DFT results

Compound; Space group; System; experimental value; Functional; Result
InAuPdSb; P3m1; on the lattice of InAuCuSb; -; PBEsol; "mean nearest-neighbour distance 2.674 Å; average of the 8 shortest interatomic distances from the Pd site 2.700 Å"
zinc-blende CdS; F-43m; +2.4% uniaxial strain along [111]; unstrained CdS (cubic, F-43m): band gap 2.41 eV; PBE+D4; computed minimum direct band gap 1.028 eV
ScCuS2; No. 156; +0.8% uniaxial strain parallel to [0001]; -; GLLB-SC; harmonic mean of the directional hole effective masses 0.538 m0
Pt; Fm-3m; -; volume 15.09 Å³/atom (diffraction); PBEsol; mean atomic volume 15.0 Å³/atom